Calculated properties

1. B2 TiRu (Pm-3m, #221): PBE0 volume 14.3 Å³/atom; vs experimental value: volume = 14.47 Å³/atom (diffraction)
2. NaBO2 (R-3c): PET-MAD (a learned potential that was trained on r²SCAN), at its own relaxed structure and not DFT's volume 10.7 Å³/atom; vs experimental value: volume = 11.08 Å³/atom (diffraction)
3. LuNiSi3 (Cmmm): PBE+D3 volume 15.3 Å³/atom
4. zinc-blende BeSe: PBE+D3 volume 16.7 Å³/atom
5. CsTmCdTe3 (Cmcm, #63): PBE+D3 volume 35.8 Å³/atom; vs experimental value: volume = 36.54 Å³/atom (293 K, diffraction)
6. tetragonal TlS (I4/mcm): LDA volume 24.1 Å³/atom; vs experimental value: volume = 25.76 Å³/atom (diffraction)
7. fcc Cs: AM05 volume 118.0 Å³/atom; vs experimental value: Cs (Im-3m): volume = 111.66 Å³/atom (78 K, diffraction)
8. green phase BaGd2CuO5: r²SCAN+U volume 14.2 Å³/atom; vs experimental value: volume = 14.16 Å³/atom (diffraction)
9. DyNiSb (F-43m, #216): RPBE volume 22.0 Å³/atom; vs experimental value: volume = 20.92 Å³/atom (diffraction)
10. chalcopyrite ZnSnAs2 (I-42d): revPBE+D3 volume 24.8 Å³/atom; vs experimental value: volume = 25.04 Å³/atom (diffraction)
11. Heusler Mn2VAl: vdW-DF2 volume 12.8 Å³/atom
12. orthorhombic Ag2SO4 (Fddd, #70): PBE0 volume 14.1 Å³/atom; vs experimental value: volume = 13.40 Å³/atom (diffraction)